DFT results

We ran DFT-PBEsol on tetragonal CoCuAl4 (space group P4/mmm) and found that its density is 4.192 g/cm³, its mean distance to the nearest neighbour is 2.444 Å, its lattice constant a is 4.131 Å, its lattice constant c is 5.348 Å and its mean distance from the Co site to its 10 nearest neighbours is 2.484 Å. When orthorhombic KScHf2O6 (space group Amm2) (external pressure of 10 GPa) is calculated with DFT-r2SCAN, the volume is 12.9 Å³ per atom. We ran DFT-r2SCAN on trigonal CdZn3S2Se2 (space group P3m1) (remark: without LO-TO splitting) and found that its highest zone-center phonon frequency is 322 cm⁻¹. When orthorhombic InAlN2 (space group Pna21) (-1% axial strain in the [010] direction) is calculated with DFT (LDA), the hole mass (harmonic mean over directions) is 0.664 m_e. We ran PET-OMAD-S+D3(BJ) (machine-learned potential) on MoSTe (space group R3m) (+3% biaxial strain in the (0001) plane) and found that its energy relative to the unstrained cell is 23.92 meV/atom and its mean in-plane stress, positive in tension is 6.315 GPa. When tetragonal La2CoO4 (space group I4/mmm) (+2% axial strain in the [100] direction) is calculated with DFT-PBE (remark: doubtful), the net magnetic moment is 0.31 μB per atom. When unstrained ZnGeP2 (I-42d) is measured, the hole mass is 0.5 m_e (260 to 430 K, transport). When chalcopyrite ZnGeP2 (space group I-42d) (+1% uniaxial strain along [001]) is calculated with r²SCAN+D3(BJ), the hole mass (harmonic mean over directions) is 0.212 m_e. When tetragonal Ca5OTe4 (space group I4/mmm) is calculated with SevenNet-l3i5 (machine-learned potential), the formation energy is -1.72 eV per atom. When Mg2Cu (Fddd) is measured, the volume is 18.22 Å³/atom (diffraction). When Mg2Cu (space group P6222) is calculated with DFT-PBEsol, the volume is 17.6 Å³ per atom. We ran SevenNet-0 (machine-learned potential) on rhombohedral Cu2Mg2CO (space group R3m) and found that its elastic constant C11 is 108.6 GPa, its elastic constant C12 is 78.53 GPa, its elastic constant C13 is 61.05 GPa, its elastic constant C33 is 91.82 GPa and its elastic constant C44 is 23.07 GPa. When WTiSSe3 (space group P3m1) is calculated with GFN1-xTB (tight binding), the volume is 18.2 Å³ per atom. In the lab, MnPt3 (Pm-3m) shows an ordered moment of 3.6 μB (for Mn). When L12 MnPt3 (space group Pm-3m) is calculated with DFT (LDA), the density of states within about 0.2 eV of the Fermi level is 0.902 states/eV per atom, the mean Fermi velocity is 3.768 10⁵ m/s, the spin polarisation near the Fermi level is 38.25 % and the largest spin moment on one atom is 3.447 μB.